| Crystal | Symmetry | System | Functional | Remark | Result | experiment |
|---|---|---|---|---|---|---|
| cubic GaPtLi2 | F-43m | - | WC | - | density of states N(E) averaged over approximately EF ± 0.2 eV 0.348 states/eV per atom; average Fermi velocity 8.446 10⁵ m/s | - |
| hexagonal Ni2Ru2GeSi | P-6m2 | - | TPSS | - | density of states N(E) averaged over approximately EF ± 0.2 eV 0.759 states/eV per atom | - |
| VWGe2Si2 | P4/mmm | -2% biaxial strain in the (001) plane | optB86b-vdW | - | density of states N(E) averaged over approximately EF ± 0.2 eV 0.346 states/eV per atom; total energy per atom referenced to zero strain 14.27 meV per atom; avg. in-plane stress (+ = tension) -8.218 GPa | - |
| tetragonal YFe2Si2 | I4/mmm | lattice fixed to that of Fe2ZrSi2 | rev-vdW-DF2 | - | density of states N(E) averaged over approximately EF ± 0.2 eV 0.889 states/eV per atom | - |
| WNbCSi | R3m | +3.6% biaxial strain in the (0001) plane | PBE | - | density of states N(E) averaged over approximately EF ± 0.2 eV 0.701 states/eV per atom; average Fermi velocity 3.814 10⁵ m/s; total energy per atom referenced to zero strain 21.34 meV per atom; avg. in-plane stress (+ = tension) 7.327 GPa | - |
| cubic Si4GeC3 | P-43m | -2% axial strain in the [111] direction | LDA | doubtful | density of states N(E) averaged over approximately EF ± 0.2 eV 0.104 states/eV per atom | - |
| A15 V3Si | Pm-3n | - | rSCAN | - | density of states N(E) averaged over approximately EF ± 0.2 eV 1.445 states/eV per atom | - |
| hexagonal BiCd2 | P6_3/mmc | lattice fixed to that of In2Bi | PBEsol | doubtful | density of states N(E) averaged over approximately EF ± 0.2 eV 0.533 states/eV per atom | - |
| hexagonal WNbSi | P-62m | - | PBE | doubtful | density of states N(E) averaged over approximately EF ± 0.2 eV 0.370 states/eV per atom | - |
| α-Sn | Fd-3m | - | PBE | - | density of states N(E) averaged over approximately EF ± 0.2 eV 0.091 states/eV per atom; modulus of rigidity (Hill average) 20.15 GPa; E_Hill 50.84 GPa; elastic tensor component C11 54.37 GPa; elastic tensor component C12 26.07 GPa; elastic tensor component C44 25.54 GPa | C11 69 GPa (cubic, single crystal), C12 29 GPa (diamond), C44 36.2 GPa (inelastic neutron scattering); Sn (I41/amd): Young's modulus 55 GPa (298 K); Sn (tetragonal, I41/amd): shear modulus 18.4 GPa |
| cubic InDyLi2 | Fm-3m | - | LDA | doubtful | density of states N(E) averaged over approximately EF ± 0.2 eV 4.393 states/eV per atom; average Fermi velocity 0.347 10⁵ m/s | - |
| MnP-type PtSi | - | - | RPBE | - | density of states N(E) averaged over approximately EF ± 0.2 eV 0.232 states/eV per atom | - |
| monoclinic Nb2TiZrN4 | C2/m | - | PBE | - | density of states N(E) averaged over approximately EF ± 0.2 eV 0.345 states/eV per atom | - |
| hexagonal TaWTe4 | P-6m2 | +1.5% equibiaxial strain in (0001) | rev-vdW-DF2 | - | density of states N(E) averaged over approximately EF ± 0.2 eV 0.523 states/eV per atom; total energy per atom referenced to zero strain 4.923 meV per atom; avg. in-plane stress (+ = tension) 2.028 GPa | - |
| HfZrN2 | P4/mmm | +2.4% biaxial strain in the (001) plane | PBEsol | - | density of states N(E) averaged over approximately EF ± 0.2 eV 0.319 states/eV per atom; average Fermi velocity 9.866 10⁵ m/s; total energy per atom referenced to zero strain 23.87 meV per atom; avg. in-plane stress (+ = tension) 13.61 GPa | - |
| cubic AlPtW6 | Pm-3 | +0.5% equibiaxial strain in (001) | revPBE | - | density of states N(E) averaged over approximately EF ± 0.2 eV 0.440 states/eV per atom | - |
| monoclinic BiTaLi2N4 | C2/m | - | LDA | doubtful | density of states N(E) averaged over approximately EF ± 0.2 eV 0.168 states/eV per atom | - |
| AgInSn | Cm | +2% biaxial strain in the (010) plane, other dimensions held | revPBE | - | density of states N(E) averaged over approximately EF ± 0.2 eV 0.462 states/eV per atom | - |
| Ta2VC3 | P-3m1 | - | PBE | - | density of states N(E) averaged over approximately EF ± 0.2 eV 0.406 states/eV per atom | - |
| rock-salt TiC | Fm-3m | - | LDA | - | density of states N(E) averaged over approximately EF ± 0.2 eV 0.155 states/eV per atom; average Fermi velocity 5.525 10⁵ m/s | - |
| tetragonal SiTeH2 | P4/mmm | - | PBE | - | density of states N(E) averaged over approximately EF ± 0.2 eV 0.335 states/eV per atom | - |
| orthorhombic Nb4CP3 | Pmmm | - | PBEsol | - | density of states N(E) averaged over approximately EF ± 0.2 eV 0.572 states/eV per atom | - |
| hexagonal Ga2CdSiO6 | P-6m2 | lattice fixed to that of CdIn2SiO6 | PBEsol | - | density of states N(E) averaged over approximately EF ± 0.2 eV 0.068 states/eV per atom | - |
| orthorhombic TiWSi2 | Pmc2_1 | +2% axial strain along [001] at fixed cross-section | rSCAN | - | density of states N(E) averaged over approximately EF ± 0.2 eV 0.693 states/eV per atom | - |
| Co7Ni | Pmm2 | +0.75% biaxial strain in the (001) plane | r2SCAN | - | density of states N(E) averaged over approximately EF ± 0.2 eV 0.800 states/eV per atom; spin polarisation of the electronic states near the Fermi level -70.20 %; largest single-site spin moment (m_max) 1.846 Bohr magnetons; total energy per atom referenced to zero strain 1.248 meV per atom; avg. in-plane stress (+ = tension) 2.491 GPa | - |
| fluorite-type NiSi2 | - | - | PBE | - | density of states N(E) averaged over approximately EF ± 0.2 eV 0.298 states/eV per atom; average Fermi velocity 6.977 10⁵ m/s | - |
| cubic PbVO3 | Pm-3m | - | PBEsol | - | density of states N(E) averaged over approximately EF ± 0.2 eV 0.381 states/eV per atom; spin polarisation of the electronic states near the Fermi level 18.56 %; largest single-site spin moment (m_max) 0.310 Bohr magnetons | - |
| hexagonal VScSe2Te2 | P-6m2 | +2% equibiaxial strain in (0001) | PBE+D3(BJ) | - | density of states N(E) averaged over approximately EF ± 0.2 eV 0.579 states/eV per atom; spin polarisation of the electronic states near the Fermi level -23.49 %; largest single-site spin moment (m_max) 0.925 Bohr magnetons; total energy per atom referenced to zero strain 5.313 meV per atom; avg. in-plane stress (+ = tension) 1.864 GPa | - |
| tetragonal HgPbSTe | P4/mmm | - | LDA (VWN) | - | density of states N(E) averaged over approximately EF ± 0.2 eV 0.354 states/eV per atom; average Fermi velocity 6.672 10⁵ m/s | - |
| MnRuPt3Ni3 | P4mm | +3% biaxial strain in the (001) plane, other dimensions held | PBE | - | density of states N(E) averaged over approximately EF ± 0.2 eV 1.107 states/eV per atom; spin polarisation of the electronic states near the Fermi level -17.27 %; largest single-site spin moment (m_max) 3.745 Bohr magnetons; total energy per atom referenced to zero strain 29.70 meV per atom; avg. in-plane stress (+ = tension) 11.02 GPa | - |
| trigonal NiCrSe2 | P-3m1 | - | PBE | - | density of states N(E) averaged over approximately EF ± 0.2 eV 0.590 states/eV per atom; average Fermi velocity 3.076 10⁵ m/s; spin polarisation of the electronic states near the Fermi level 58.38 %; largest single-site spin moment (m_max) 2.815 Bohr magnetons | - |
| trigonal GeMo3C3Sn | P3m1 | - | PBE | - | density of states N(E) averaged over approximately EF ± 0.2 eV 0.529 states/eV per atom | - |